compound	symmetry	system	expt.	method	remark	result
MgCu2SiSSe3	Cm	-	-	HSE12	-	computed VBM–CBM gap 2.60 eV
SnSiGe4N8	Pm	-	-	LDA	-	V/N 12.2 Å3/atom
orthorhombic Ag2Se	-	-	-	PBEsol	-	bulk modulus B0 73 GPa
CsPbBiBr6	P312	-	-	PET-MAD-S 1.6 (machine-learned potential)	-	bulk modulus B0 10 GPa
SrLaPt4	C2/m	-	-	r2SCAN	-	unit cell dimension a 8.867 Å; b-axis lattice constant 8.319 Å; c-axis length 4.349 Å; ρ 11.96 g/cm^3; nearest-neighbor distance averaged over all atoms 2.781 Å; mean bond length at the Sr site for 12-fold coordination 3.292 Å
CsKSb2STe2Se	P1	-	-	TPSS	doubtful: it includes the strain energy of another functional's geometry	mixing energy relative to K2Sb2STe2Se and Cs2Sb2STe2Se in the P1 structure -3.093 meV/atom
LuAl2Si2	P-3m1	-1.6% (0001) biaxial strain	-	r2SCAN	-	V/N 18.8 Å3/atom
Cs2SeF2Cl4	I4/mmm	+2.25% [110] uniaxial strain	-	HSE06	-	V/N 30.9 Å3/atom
RaAuSeF	P4/nmm	-0.5% (110) biaxial strain	-	B1WC	-	computed minimum direct band gap 1.109 eV
VPtGa2	P4/mmm	-	-	PBEsol	-	direction-averaged resistivity scaling figure of merit (ρ0λ) 10.83 10⁻¹⁶ Ω m²; basal-plane ρλ 11.75 10⁻¹⁶ Ω m²; ρλ along the c-axis 9.367 10⁻¹⁶ Ω m²; Voigt-Reuss-Hill Poisson ratio ν_VRH 0.373; aggregate compressional wave velocity VP 4.665 km s⁻¹; polycrystalline shear wave velocity 2.099 km s⁻¹
Al5N2PAs2	R3m	-	-	r2SCAN	-	heat of formation -0.65 eV/atom
Ra2LaAsO6	Fm-3m	-	-	PBEsol	-	heat of formation -2.56 eV/atom
Y6Al2O	Fm-3m	-	-	PBEsol	without LO-TO splitting	ω_max(Γ) 385 cm⁻¹
MgPd3Co2	P-3m1	-	-	EAM (force field)	-	lowest optical phonon frequency at Γ (imaginary shown as negative) 52.43 cm⁻¹
YIn2GaO6	P-6m2	-	-	PET-OMat-S (machine-learned potential)	-	elastic tensor component C44 55.43 GPa; Voigt-Reuss-Hill Poisson ratio ν_VRH 0.352; aggregate compressional wave velocity VP 5.849 km s⁻¹; polycrystalline shear wave velocity 2.794 km s⁻¹; Debye characteristic temperature from elastic data 392.3 K
InAl3P2Sb2	Cm	-	-	r2SCAN	-	lowest optical phonon frequency at Γ (imaginary shown as negative) 55.80 cm⁻¹
GeBi2Te4	R-3m	-	optical gap 0.23 eV (298 K)	DD-PBE0+SOC	doubtful: the gap is so narrow that the bands may be crossed or inverted	computed VBM–CBM gap 0.07 eV
WMo3N4	Pmm2	-	-	r2SCAN	-	heat of formation -0.36 eV/atom
Y2Au2In	Cmmm	-	-	WC	-	DOS within ~0.2 eV of EF 0.650 states/eV per atom
RuAg4	R-3m	-	-	HISS	-	computed VBM–CBM gap 0.00 eV
Ca2SnTe3	C2/m	-	-	DD-RSH-CAM	-	computed VBM–CBM gap 1.59 eV
TiCu3In4	P4/mmm	-	-	r2SCAN	-	heat of formation 0.03 eV/atom
Rb4HClBr2	P2/m	-1% [001] uniaxial strain	-	DD-r²SCANH	-	computed minimum direct band gap 6.665 eV
Nb4Cr	R-3m	-	-	HSE06	-	lowest optical phonon frequency at Γ (imaginary shown as negative) 161.4 cm⁻¹
β-Y2NCl3	C2/m	-	volume 21.86 Å³/atom (diffraction)	r²SCAN+D3(BJ)-ATM	-	V/N 22.3 Å3/atom
HfMoPtS6	P3m1	-	-	PBEsol+DMFT	-	maximum PM-phase persistent d-shell moment 0.309 Bohr magnetons; largest instantaneous d-shell magnetic moment 1.877 Bohr magnetons; quasiparticle mass enhancement factor m*/mb 1.302
PdPtNi2GeSi	P4mm	-	-	RPA@r²SCAN	-	mixing energy relative to Pt2Ni2GeSi and Pd2Ni2GeSi in the P4mm structure -7.188 meV/atom
LaFBr2	P63/mmc	+1.5% [11-20] uniaxial strain	-	PBEsol+D3(BJ)	doubtful: it relaxed to a cell whose proportions differ from the given one's by over 8%; without LO-TO splitting	ω_max(Γ) 342 cm⁻¹
TaNbP4	P1	-	-	r2SCAN	-	unit cell dimension a 3.293 Å; b-axis lattice constant 4.728 Å; c-axis length 6.827 Å; ρ 6.874 g/cm^3; nearest-neighbor distance averaged over all atoms 2.458 Å; mean bond length at the P site for 6-fold coordination 2.618 Å
Al2S3	Imm2	-	Al2S3 (wurtzite): band gap 4.1 eV (298 K)	HSE06	-	computed VBM–CBM gap 3.07 eV
Ti5Te	Cmmm	under 8 GPa pressure	-	LDA	-	DOS within ~0.2 eV of EF 1.382 states/eV per atom
KAg3ZrSe4	P-43m	-0.8% [110] uniaxial strain	-	PBEsol	-	V/N 28.9 Å3/atom